FeRuCl₆ (P312) by r²SCAN+U+rVV10 -> volume 22.6 Å³/atom
CsCuZrSe₃ (Cmcm) by HSE06 -> volume 27.2 Å³/atom [measured: volume 26.32 Å³/atom (153 K, diffraction)]
MgAlF5·2H2O (Imma) by r²SCAN+rVV10 -> volume 9.0 Å³/atom [measured: volume 9.32 Å³/atom (diffraction)]
BaFeN (P4/nmm) by r²SCAN+rVV10 -> volume 19.6 Å³/atom
NdTe₂Se (Cmcm) by rev-vdW-DF2 -> volume 29.0 Å³/atom [measured: volume 28.31 Å³/atom (diffraction)]
La₂CuFeO₆ (P2₁/c) by r²SCAN -> volume 11.8 Å³/atom
TlRu₂O₄(AsO₄) (C2) by r²SCAN -> volume 13.9 Å³/atom
NaAuF₄ (I4/mcm) by r²SCAN -> volume 13.7 Å³/atom [measured: volume 13.90 Å³/atom (diffraction)]
Sr₂NiH₅ (Pmn2₁) by HSE06 -> volume 12.9 Å³/atom
V₂O₅ (I2₁3) by r²SCAN -> volume 29.0 Å³/atom [measured: V2O5 (Pmmn): volume 12.91 Å³/atom (diffraction)]
Be₂VN₃ (Cc) by r²SCAN -> volume 8.7 Å³/atom
Ba₂MgMnO₆ (Fm3̄m) by PBE -> volume 12.7 Å³/atom
GdRu₂Si₂ (I4/mmm) by r²SCAN+rVV10 -> volume 16.6 Å³/atom
Mn3Rh3GaSi2 (P-62m) by PBE -> volume 14.3 Å³/atom
CaCoIr₂B₂ (Cmmm) by r²SCAN -> volume 12.4 Å³/atom
Ti3TaC4 (I4/mmm) by PBE -> volume 10.4 Å³/atom
BaRu₂Sb₂ (I4/mmm), spin polarization neglected by r²SCAN -> volume 24.6 Å³/atom
Ti₂NiZnC₂ (P4mm) by r²SCAN -> volume 11.1 Å³/atom
H3B7O9 (R3) by PBE -> volume 26.5 Å³/atom
Na2CdF4 (P21/c) by r²SCAN -> volume 14.3 Å³/atom
Li₂NiF₄ (Imma) by r²SCAN -> volume 10.1 Å³/atom
Ba₉Sr₄₀Zn₂₆ (P2/m) by PBEsol -> volume 39.0 Å³/atom
Li₃PrBi₂ (P3̄m1) by r²SCAN -> volume 24.0 Å³/atom [measured: volume 23.38 Å³/atom (200 K, diffraction)]
BaCr2O4 (Fd-3m) by PBE -> volume 13.5 Å³/atom [measured: BaCr2O4 (Pmmn): volume 13.37 Å³/atom (diffraction)]
NiMn₂Cr₂Se₆ (P3̄m1) by r²SCAN+rVV10 -> volume 19.4 Å³/atom
La₂FeGaO₆ (Amm2) by r²SCAN -> volume 14.3 Å³/atom
Li4I3Br (I-42m) by PBE -> volume 31.3 Å³/atom
KTlTe₂ (I222) by r²SCAN+rVV10 -> volume 34.0 Å³/atom
Mn₃Sb₂Te₂ (C2/m) by PBE -> volume 22.7 Å³/atom
Ti₂Fe₅ (P6/mmm) by PBE -> volume 12.7 Å³/atom
PbBiO2I (I4mm) by HSE06 -> volume 22.6 Å³/atom
TlAu₃Se₂ (C2/m) by PBEsol -> volume 26.5 Å³/atom